Computed values

crystal	space group	experimental value	theory	cell volume per atom [Å^3/atom]
Hf₃GeO₈	P4̄m2, No. 115	-	MACE-MPA-0 (machine-learned potential)	11
W	Im-3m	volume = 15.85 Å³/atom (diffraction)	GGA-PBE	16
SrZn₂P₂	P3̄m1, No. 164	-	GGA-PBEsol	20
cubic perovskite GeTiO₃	-	-	MACE-MPA-0 (machine-learned potential)	12